DFT results

| formula | symmetry | case | theory | remark | result | expt. |
|---|---|---|---|---|---|---|
| Ba4O10Sn3 | I4/mmm | - | HSE06 hybrid DFT | - | electron Fermi-surface complexity factor calculated with the HSE06 hybrid functional 1.1; HSE06 conduction-band effective mass in the light-mass direction 0.28 m0; HSE06 conduction-band effective mass in the heavy-mass direction 0.75 m0; min[E_CB2(k) − E_CB1(k)] for k near the CBM (HSE06) 1.36 eV; assured HSE06 conduction-band complexity factor 1.1; assured m*_DOS,e (HSE06) 0.37 m0 | - |
| LaCoN | P42/mmc | - | r2SCAN meta-GGA | - | calculated density 7.05 g/cm^3; formation energy with respect to competing phases 172 meV atom⁻¹; E_coh per atom 5.33 eV atom⁻¹; electronic density of states at the Fermi level N(EF) 0.26 per eV per atom | - |
| BeCN2 | I-4m2 | - | HSE06 hybrid DFT | - | theoretical direct band gap 5.61 eV; calculated density 2.15 g/cm^3 | - |
| strontium zirconium selenide | Pnma | - | HSE06 hybrid DFT | - | net magnetization 0.00 μB/atom | - |
| InN5Sc5 | P4/mmm | - | r2SCAN meta-GGA | - | G 85 GPa; Young's modulus (Y) 208 GPa | - |
| C7Pt2Ta8 | P4/mmm | - | r2SCAN meta-GGA | - | volume 12.2 Å^3/atom | - |
| CaTi2O5 | P21 | - | HSE06 hybrid DFT | - | theoretical direct band gap 3.55 eV; calculated density 4.00 g/cm^3; formation energy with respect to competing phases 61 meV atom⁻¹ | - |
| NiCu2Zn2 | I4/mmm | (103) surface, no spin | r2SCAN meta-GGA | - | workfunction 4.56 eV | - |
| OsRu3Si2Zr2 | Pn-3m | - | r2SCAN meta-GGA | - | G 112 GPa; Young's modulus (Y) 292 GPa | - |
| Ru11BrClO47 | P1 | - | optB86b-vdW | - | calculated density 3.45 g/cm^3; formation energy with respect to competing phases 47 meV atom⁻¹ | - |
| CuTi15O32 | C2/m | - | r²SCANh | - | ΔEf -3.14 eV atom⁻¹ | - |
| CsGeSe2 | C2/m | - | r²SCAN+rVV10 | - | G 7 GPa; Young's modulus (Y) 18 GPa | - |
| D03 TaW3 | - | (110) surface plane | r2SCAN meta-GGA | - | specific surface energy 3.38 J/m2 | - |
| ClN47W24 | P1 | - | r2SCAN meta-GGA | - | volume 20.4 Å^3/atom | - |
| LiCu4Mg10In5Te20 | I-4 | - | derived from HSE06, and from the study of doping limits (r²SCAN+rVV10, against HSE06's band edges) | - | Fermi energy range ΔEF between the two doping limits 0.73 eV | - |
| HfZrNi2 | Pmc21 | - | r2SCAN meta-GGA | - | G 37 GPa; Young's modulus (Y) 103 GPa | - |
| AgBa3CdF3S3 | Pmmn | - | r2SCAN meta-GGA | - | volume 22.5 Å^3/atom | - |
| CdSe4Y2 | Imma | (001) surface plane | r²SCAN+rVV10 | may be polar | specific surface energy 0.61 J/m2 | - |
| WC-type ruthenium monoboride | - | - | DFT (PBEsol) | - | compression modulus 333 GPa | bulk modulus 261 GPa (powder) |
| AlMg2Se4Si | P-3m1 | - | HSE06 hybrid DFT | - | net magnetization 0.00 μB/atom | - |
| GeSi7 | I-42m | - | the study of doping limits (r²SCAN, against HSE06's band edges) | - | depth of the n-type pinning level below the bottom of the conduction band -1.32 eV; p-type pinning energy relative to the VBM -1.40 eV | - |
| BaCa2Os4Si4 | I4mm | - | r2SCAN meta-GGA | - | theoretical energy band gap 0.00 eV | - |
| Li5MgNbP4 | Pmmn | - | r2SCAN meta-GGA | - | calculated density 2.25 g/cm^3; formation energy with respect to competing phases 70 meV atom⁻¹; E_coh per atom 3.47 eV atom⁻¹ | - |
| Al3Hf2NaO12Y2 | I41/acd | - | r2SCAN meta-GGA | - | ΔEf -3.52 eV atom⁻¹ | - |
| B2InTa8Te8 | Cm | - | r2SCAN meta-GGA | - | ΔEf -0.51 eV atom⁻¹ | - |
| Rb13NaMgGe16 | P21/c | (100) surface | r2SCAN meta-GGA | may be polar | specific surface energy 0.36 J/m2 | - |
| 14H-carborundum | - | - | r2SCAN meta-GGA | - | minimum energy spacing between the highest and second-highest valence bands near the band edge 0.00 eV; smallest principal effective mass of holes 1.18 m0; mh* along the heaviest direction 2.89 m0; depth of the highest opposite-spin valence state below the valence band maximum 0.00 eV; separation ΔE between the top valence band and the next lower band at the hole band edge 0.00 eV | SiC (α, P63mc): hole mass 1 m_e (weighted average) |
| Ag3As2O6 | P63/mcm | (10-14) surface plane | r2SCAN meta-GGA | - | specific surface energy 0.25 J/m2 | - |
| Mg6Ta10C15 | Im-3m | - | r2SCAN meta-GGA | - | ΔEf -0.33 eV atom⁻¹ | - |
| Si4TaZr | F222 | - | r2SCAN meta-GGA | - | net magnetization 0.00 μB/atom | - |
| Rb2SnTe4 | P-1 | - | r²SCAN+rVV10 | - | G 5 GPa; Young's modulus (Y) 12 GPa | - |
| BBe8Cl3F16 | P6/m | - | HSE06 hybrid DFT | - | theoretical energy band gap 6.35 eV | - |